DFT results

formula, symmetry, method, V/N [Å³ per atom], observed
Pt2Cu, I4/mmm, PBEsol, 13.8, -
CoZnI3Br, "P1, triclinic", HSE06+D3(BJ), 34.5, -
TaRu, "Pnma, orthorhombic", PBEsol, 15.7, TaRu (P4/mmm): volume 15.79 Å³/atom (diffraction)
Ti4RuPd, "P4/mmm, tetragonal", PET-MAD-S 1.6 (machine-learned potential), 15.7, -